Simulation summary

DD-r2SCANH gives PbFBr (P4/nmm) a calculated E_gap of 4.19 eV.
r²SCAN gives Mg3LiAg2 (P4/mmm) a volume per atom of 18.4 Å3/atom.
HISS predicts that CrTa4NbSi6 (P2/m) has a volume per atom of 16.6 Å3/atom.
r2SCAN+D3(BJ) gives ZrSe5 (Cmcm) a volume per atom of 26.2 Å3/atom.
HSE06 gives Cu3Se2 (R32) (under biaxial strain of +3.6% in the (0001) plane, other dimensions fixed) a calculated E_gap of 0.00 eV.
HSE06 predicts that Pb2CdI6 (P-31m) has a calculated E_gap of 2.99 eV.
PET-OMat-S (machine-learned potential) predicts that Cs2Cu2ZrTe4 (C222) (remark: without LO-TO splitting) has a maximum zone-center phonon frequency (no LO-TO splitting) of 234 cm-1.
r2SCAN+D4 gives La2Mg5Si3 (P4mm) a DOS within ~0.2 eV of EF of 0.355 states/eV per atom.
rVV10 predicts that C14H16Cl2N2O6 (P-1) (+1.2% biaxial strain in the (100) plane) has a calculated E_gap of 1.33 eV.
PBEsol predicts that HfVO4 (C2/m) (+0.8% biaxial strain in the (001) plane) has a volume per atom of 12.9 Å3/atom.
vdW-DF-cx gives HgZn4S3Se2 (Imm2) a harmonic mean of the directional hole effective masses of 0.268 m_0.
SCAN+rVV10 gives InTaO4 (indium tantalate) (P21212) (remark: doubtful: it includes the strain energy of another functional's geometry) an energy relative to the ordered P2/c structure of 78.35 meV/atom.
MN12-SX predicts that Sb2AsS2 (C2/m) (+4.5% biaxial strain parallel to (100)) has a calculated smallest direct gap of 0.983 eV.
PBEsol gives Ta4V5 (P-3m1) (on the lattice of Ta4Nb5) a total magnetic moment per atom of 0.00 μB/atom.
LDA gives L12 VCo3 (+3% biaxial strain parallel to (111)) a DOS within ~0.2 eV of EF of 0.880 states/eV per atom, a Fermi velocity averaged over the Fermi surface of 2.743 10⁵ m/s, an E_strain of 35.67 meV/atom and a mean biaxial stress (tension positive) of 17.25 GPa.
PBEsol gives Nb7Cr (I4/mmm) an a-axis length of 4.550 Å, a length of lattice vector c of 12.91 Å, a ρ of 8.723 g/cm3 and an average nearest-neighbor distance of 2.771 Å.
MACE-MPA-0 (machine-learned potential) predicts that ScTa4Fe5 (P4/mmm) has a bulk modulus of 179 GPa.
PBEsol gives palmierite-type K2PbMo2O8 a volume per atom of 16.5 Å3/atom.
HSE06 predicts that CuGaClBr3 (P1) has an electron effective mass of 0.44 m_0.
r²SCAN gives KRuO3 (Pm-3m) a bulk modulus of 193 GPa.
r2SCAN+D3(BJ) gives WMo2S2Se2Te2 (P3m1) (-1% biaxial strain parallel to (0001)) an E_strain of 3.067 meV/atom and a mean biaxial stress (tension positive) of -2.308 GPa.
HSE06+D3 predicts that Cl (chlorine) (I-43m) has a calculated smallest direct gap of 3.778 eV.
PBEsol gives Hf2SnGeO8 (Pmmn) a formation energy of -2.64 eV/atom.
GFN1-xTB (tight binding) predicts that ordered Sn0.5Ge0.4375Si0.0625 (P3m1) (+0.5% biaxial strain parallel to (11-20)) has an E_strain of 0.266 meV/atom and a mean biaxial stress (tension positive) of 0.394 GPa.
PBEsol gives Ru2Ni6Si3Ge (Pm) (under biaxial strain of +1% in the (100) plane, other dimensions fixed) a DOS within ~0.4 eV of EF of 0.629 states/eV per atom, an E_strain of 3.643 meV/atom and a mean biaxial stress (tension positive) of 4.950 GPa.
r²SCAN gives PbCN2 (P63/mmc) (on the lattice of SnCN2) an average nearest-neighbor distance of 1.567 Å and an average Pb-site bond length (6 nearest neighbors) of 2.584 Å.
HSE06 gives SnHg3Se4 (I-42m) (-1% uniaxial strain along [100]) a length of lattice vector c of 12.67 Å, a ρ of 6.812 g/cm3, an average nearest-neighbor distance of 2.712 Å, a shortest Sn–X distance (X in the first shell) of 2.878 Å, a longest center-to-vertex distance in the Sn coordination polyhedron of 2.878 Å and an average strain perpendicular to the loading direction of 0.416 %.
SevenNet-l3i5 (machine-learned potential) gives Ti5FeZn4 (P4/mmm) (remark: doubtful: it relaxed to a cell whose proportions differ from the given one's by over 8%) a bulk modulus of 121 GPa.
r2SCAN+D3(BJ) predicts that C3H6O (P21/c) (at 6 GPa) has a volume per atom of 6.3 Å3/atom. Experiment gives C3H6O (P21/c) at ambient pressure a volume of 8.91 Å³/atom (100 K, diffraction).
optB88-vdW gives Y3Pt4As4 (Immm) (on the lattice of Y3Ni4As4) a DOS within ~0.4 eV of EF of 0.382 states/eV per atom.
r2SCAN+SOC gives Nb3Zr3VBi2 (P-62m) a formation energy of -0.14 eV/atom.
OFR2 gives Nb2Pt2Se5Te3 (P3m1) a calculated E_gap of 0.00 eV.